First-principles data

a (11-20)-oriented TaSi3C4 surface in P3m1 (6.3 Å thick) was studied in DFT (PBEsol), where its conduction band minimum below the vacuum level equals 4.12 eV. Within rev-vdW-DF2, an isolated sheet of WSeTe in P6_3mc (1-layer) (remark: doubtful) is found to have a conduction band minimum below the vacuum level of 4.09 eV. PbHfBa2O6 in P4/mmm was studied in r2SCAN meta-GGA, where its V/N equals 15.1 Å³ per atom. Sr3Ca3Hg4 in Amm2 was studied in MACE-MPA-0 (machine-learned potential), where its V/N equals 33.9 Å³ per atom. a (1 0 1)-oriented dizirconium silicide surface in I4/mcm (4.1 Å thick) was studied in vdW-DF-cx (remark: doubtful: it includes the strain energy of another functional's geometry), where its surface energy σ equals 2.36 J m-2. Within DFT (PBEsol), B_Si (site 4 of 6) in ordered Si0.5Ge0.5 in P3m1 (sublattice concentration 1/18) is found to have a lattice constant a of 3.876 Å, a cell parameter along the c axis of 19.28 Å, an average distance from the dopant site to its 4 nearest neighbors of 2.110 Å and a per-atom volume change ΔV/V_0 of -2.418 %. Within optB88-vdW, VIr3 in I4/mmm (remark: doubtful: it includes the strain energy of another functional's geometry) is found to have an E_f of -0.39 eV per atom. InGaAlP3 in Cm was studied in DFT (PBE), where its lattice constant a equals 13.25 Å, its b-axis lattice constant equals 3.990 Å, its cell parameter along the c axis equals 5.660 Å, its theoretical density equals 3.737 g/cm3, its mean nearest-neighbour distance equals 2.409 Å and its cell angle beta (conventional cell) equals 115.3 deg. Within r2SCAN meta-GGA, Bi_Ge in tungsten digermanide in I4/mmm (sublattice concentration 1/18) (remark: doubtful: the average over energy may be far from the value at the Fermi level itself, and can even change the other way) is found to have an electronic density of states near the Fermi level (within about 0.4 eV) of 0.247 states/eV per atom. Within rigid-ion Morse (force field), zirconium(IV) oxide in P4_2/nmc (remark: doubtful: this method may have relaxed the cell to another structure than the given one) is found to have a V/N of 11.0 Å³ per atom. In experiments on it, the volume is 11.13 Å³/atom (diffraction). Within DFT (PBEsol), CuNb in P6_3/mmc (remark: doubtful) is found to have an electronic density of states near the Fermi level (within about 0.2 eV) of 0.603 states/eV per atom and a mean magnitude of the group velocity on the Fermi surface of 2.844 10⁵ m/s. a (0 0 1)-oriented CoIrSi2 surface in P2_1 (9.2 Å thick) was studied in revPBE, where its electron work function equals 4.40 eV. ordered TiSi0.5Ge0.5 in P-6m2 was studied in DFT (PBEsol), where its electronic density of states near the Fermi level (within about 0.4 eV) equals 0.582 states/eV per atom. Within DFT (PBE), a (0 1 0)-oriented AlInSc2N4 surface in C2/m (6.4 Å thick) is found to have a surface energy σ of 1.93 J m-2. V_Ge (q = 0) in Si4Ge3C in P-43m (supercell size: 32 atoms, reference: pure elements) was studied in MACE-MPA-0 (machine-learned potential), where its ΔE_f equals 1.29 eV. Within DFT-LDA, V_Ag (q = 0) in AgSbBr4 in P2/m (supercell size: 24 atoms, reference: pure elements) (remark: doubtful: it includes the strain energy of another functional's geometry) is found to have a ΔE_f of 0.52 eV. Within PBE+D3, a (0 1 0)-oriented ZnCdMg2O4 surface in Amm2 (8.0 Å thick) (remark: doubtful: it includes the strain energy of another functional's geometry) is found to have a surface energy σ of 2.89 J m-2. B3 aluminum monophosphide was studied in revPBE+D3, where its Voigt–Reuss–Hill shear modulus equals 46.85 GPa, its aggregate Young's modulus Y (VRH) equals 119.2 GPa, its elastic stiffness coefficient c11 equals 128.1 GPa, its elastic stiffness coefficient c12 equals 66.89 GPa, its elastic stiffness coefficient c44 equals 62.35 GPa and its isotropic Poisson ratio (VRH) equals 0.272. Within DFT (PBE), rutile vanadium(IV) oxide is found to have an electronic density of states near the Fermi level (within about 0.4 eV) of 0.499 states/eV per atom, a spin polarization P close to the Fermi level of 86.35 % and a highest spin moment of any atom of 1.025 μ_B. Within PBE+D3(BJ), yttrium oxide iodide in P4/nmm is found to have a V/N of 23.2 Å³ per atom. a (1 0 0)-oriented Cu5Ni2 surface in C2/m (8.2 Å thick) was studied in r2SCAN meta-GGA, where its electron work function equals 4.60 eV. Within DFT (PBE), ZrP2S6 in P4_2/m is found to have a lattice constant a of 6.912 Å, a cell parameter along the c axis of 9.527 Å, a theoretical density of 2.521 g/cm3, a mean nearest-neighbour distance of 2.098 Å and an avg. distance from P to its 4 NNs of 2.102 Å. Experimentally, it has a = 6.682, c = 9.489 Å (single crystal). a (1 1 0)-oriented Nowotny–Juza MgLiAs surface (8.8 Å thick) was studied in HSE06@PBE, where its ionization potential (IP) equals 4.94 eV. a (11-20)-oriented RuMo surface in P-6m2 (8.2 Å thick) was studied in r2SCAN meta-GGA, where its surface energy σ equals 2.71 J m-2.